Calculations on tantalum substituting for zirconium (Ta_Zr) in C15 ZrFe₂ (x_Ta = 25%) with LDA yield a density of states within about 0.4 eV of the Fermi level of 1.310 states/eV per atom, a spin polarisation near the Fermi level of -15.34 %, a net spin moment of the cell of 8.392 μB and a largest spin moment on one atom of 1.222 μB.
With LDA, we obtain for niobium substituting for tantalum (Nb_Ta) in hexagonal C2 Mo1 Ta1 in #187 (x_Nb = 25%) a density of states within about 0.4 eV of the Fermi level of 0.524 states/eV per atom.
Calculations on the (110) surface of BN in F-43m (9.0 Å film) with PBE yield an ionization potential of 6.7 eV.
Calculations on hexagonal Si1 W1 Zr1 in #189 with PBEsol yield a formation energy of -0.6 eV per atom.
Calculations on triclinic K2 Li8 Nb1 O10 Ta1 in #1 with PBE yield a calculated band gap of 4.2 eV.
Calculations on Sn substituting for Al in In2AlAsSb2 in P3m1 (1 in 4) with LDA yield a density of states within about 0.4 eV of the Fermi level of 0.119 states/eV per atom.
Calculations on a sheet of Zr4SeS7 with r2SCAN yield an ionization potential of 6.6 eV.
Calculations on the orthorhombic C1 Hf2 Si1(100) surface in #44 (thickness t = 6.2 Å) with PBEsol yield a density of states within about 0.2 eV of the Fermi level of 0.669 states/eV per atom.
With LDA, we obtain for sulfur substituting for nitrogen (S_N) (next to 3 Al and 3 Y) in rhombohedral Al2 N4 Sc1 Y1 in #166 (1 out of 16) (remark: doubtful: it includes the strain energy of another functional's geometry) a substitution energy of 2.0 eV.
Calculations on the trigonal Cr1 S2 Ti1(101̄0) surface in #164 (thickness t = 11.7 Å) with PBE yield a calculated band gap of 0.0 eV.
Calculations on a two-dimensional crystal of orthorhombic Br1 Ge2 N1 in #31 (1L nanosheet) with LDA yield an ionization potential of 5.4 eV.
Calculations on orthorhombic ordered Hf₀.₇₅Ti₀.₂₅O₂ in #71 with r²SCAN+rVV10 yield a hole mass (harmonic mean over directions) of 1.955 m_e.
With PBEsol, we obtain for orthorhombic FeB₄ (iron tetraboride) in #58 a density of states within about 0.2 eV of the Fermi level of 0.367 states/eV per atom.
Calculations on the monoclinic ordered Sn₀.₅Si₀.₅O₂(010) surface in #7 (thickness t = 10.7 Å) with HSE06@PBE yield an electron affinity of 4.8 eV.
Calculations on the rocksalt silver(I) chloride(001) surface in #225 (thickness t = 16.3 Å) with r2SCAN yield a surface energy of 0.2 J/m².
With PBEsol, we obtain for the (010) surface of In4AlP4Sb in Cm (8.4 Å film) an electron affinity of 3.8 eV.
With r²SCAN+D3(BJ), we obtain for monoclinic Cl6 Pb1 Si1 in #5 a calculated band gap of 3.8 eV.
Experimentally, GaN (P63mc) has an ionisation energy of 7.5 eV (p-type; sum of electron affinity and band gap). With LDA, we obtain for a (101̄0) slab of GaN (gallium(III) nitride) (thickness t = 5.6 Å) an ionization potential of 6.1 eV.
With PBEsol, we obtain for lead substituting for aluminum (Pb_Al) in rhombohedral Al1 Ga1 O3 in #161 (1 out of 8) a net spin moment of the cell of 0.926 μB and a largest spin moment on one atom of 0.250 μB.
Calculations on a (010) slab of monoclinic Li₂HfO₃ (lithium hafnate) in #15 (thickness t = 13.4 Å) with rSCAN (remark: doubtful: it includes the strain energy of another functional's geometry) yield a surface energy of 2.8 J/m².
Measurements on As (R-3m) find a volume of 21.30 Å³/atom (4 K, diffraction). Calculations on gray arsenic with PET-OMat-S (machine-learned potential) yield a volume of 23 Å³ per atom.
With PBE, we obtain for the (001) surface of ZrNb in P21/m (5.7 Å film) a density of states within about 0.2 eV of the Fermi level of 1.623 states/eV per atom.
Calculations on the alpha-gallium(010) surface (thickness t = 11.7 Å) with r2SCAN (remark: doubtful) yield a density of states within about 0.2 eV of the Fermi level of 0.560 states/eV per atom.
With GFN1-xTB (tight binding), we obtain for ZrGeSi4N8 in Pm (remark: doubtful: it relaxed to a cell whose proportions differ from the given one's by over 8%) a longitudinal speed of sound in a polycrystal of 7.049 km/s, a transverse speed of sound in a polycrystal of 3.368 km/s and an elastic Debye temperature of 497.2 K.
With MS2, we obtain for trigonal Al1 As1 Ga1 N1 in #156 a density of states within about 0.4 eV of the Fermi level of 0.087 states/eV per atom.
Calculations on a two-dimensional crystal of portlandite (CaH₂O₂) (3-layer) with PBE+D3(BJ) yield an electron affinity of 1.1 eV.
Calculations on the dhcp copper(0001) surface (thickness t = 14.5 Å) with PBE yield a density of states within about 0.2 eV of the Fermi level of 0.331 states/eV per atom.
With LDA, we obtain for the orthorhombic Mo2 W1(001) surface in #69 (thickness t = 20.0 Å) (remark: doubtful: it includes the strain energy of another functional's geometry) a surface energy of 3.3 J/m².
Calculations on orthorhombic Hf1 N1 Ti1 in #65 with SevenNet-0 (machine-learned potential) yield a volume of 14 Å³ per atom.
With r2SCAN, we obtain for the monoclinic ordered Zr₀.₅Ti₀.₅O₂(001) surface in #13 (thickness t = 7.6 Å) an electron affinity of 3.5 eV.
Calculations on arsenic substituting for oxygen (As_O) (site 4 of 4) in monoclinic ordered Mg₀.₈₇₅Zn₀.₁₂₅O in #10 (1 out of 16) with SevenNet-0 (machine-learned potential) yield a substitution energy of 10.1 eV.
Calculations on a neutral N interstitial in Al6P5N in P31m (36-atom cell) with rSCAN yield a net spin moment of the cell of 1 μB and a largest spin moment on one atom of 0.290 μB.